According to GLLB-SC, the (11-20) surface of rhombohedral ordered Hg0.5Zn0.5Te (R3m, rhombohedral) (film thickness 6.7 Å) has a calculated minimum direct energy gap of 1.894 eV.
According to HSE06, the (11-20) surface of hexagonal CaKCO3F (P-6m2, hexagonal) (film thickness 10.3 Å) has a calculated minimum direct energy gap of 5.537 eV.
According to PBEsol, the (110) surface of thortveitite-type Cd2As2O7 (film thickness 10.9 Å) has a calculated minimum direct energy gap of 2.190 eV.
At the PBEsol+D3(BJ) level, monoclinic ordered In0.25Ga0.75Se (P21/m, monoclinic) shows a calculated minimum direct energy gap of 0.663 eV.
At the HSE06 level, the (110) surface of B1 BaTe (film thickness 12.3 Å) shows a calculated minimum direct energy gap of 1.938 eV.
At the HSE06@PBE level, the (110) surface of rock-salt NaF (film thickness 11.3 Å) shows a calculated minimum direct energy gap of 6.980 eV. Experimentally, bulk NaF (Fm-3m) has a band gap of 11.5 eV.
According to PBE, the (11-20) surface of rhombohedral ordered In0.5Ga0.5P0.5Sb0.5 (R3m, rhombohedral) (film thickness 6.4 Å) has a calculated minimum direct energy gap of 0.344 eV.
According to HSE06, the (100) surface of tetragonal ZrMgLi2O4 (I-4m2, tetragonal) (film thickness 8.4 Å) has a calculated minimum direct energy gap of 5.193 eV.
According to PBE, bromellite (BeO) has a calculated minimum direct energy gap of 7.572 eV. When it is measured, the band gap is 10.6 eV (wurtzite).
According to HSEsol, the (010) surface of monoclinic ordered Cd0.4Hg0.6Se0.4Te0.6 (Cm, monoclinic) (film thickness 9.2 Å) has a calculated minimum direct energy gap of 1.528 eV.
According to PBEsol, the (110) surface of MgAgAs-type NiLuSb (film thickness 4.4 Å) has a calculated minimum direct energy gap of 0.150 eV.
At the PBEsol+D3(BJ) level, the (11-20) surface of CuPt-type In0.5Ga0.5P (film thickness 4.1 Å) shows a calculated minimum direct energy gap of 1.986 eV. Experiment gives bulk In0.5Ga0.5P (CuPt-ordered, R3m) a band gap of 1.8 eV (298 K, approximate, spontaneously ordered sample).
According to RPBE, the (110) surface of cubic AlN (F-43m, cubic) (film thickness 9.3 Å) has a calculated minimum direct energy gap of 2.962 eV. In experiments on AlN (F-43m), the smallest direct gap is 5.93 eV (film, spectroscopic ellipsometry).
According to HSE06+D3(BJ), the (10-10) surface of wurtzite CdSe (P63mc) (3.8 Å film) has a calculated minimum direct energy gap of 2.597 eV. In the lab, bulk CdSe (hexagonal, P63mc) shows a band gap of 1.74 eV.
According to HSE06@PBE, the (100) surface of orthorhombic ordered Ge0.5Si0.5O2 (Cmmm, orthorhombic) (film thickness 6.1 Å) has a calculated minimum direct energy gap of 5.121 eV.
At the HSE06@PBE level, a slab cut parallel to the (001) plane of SrTe (about 13 Å thick, with barium in place of the outermost strontium) shows a calculated minimum direct energy gap of 2.339 eV.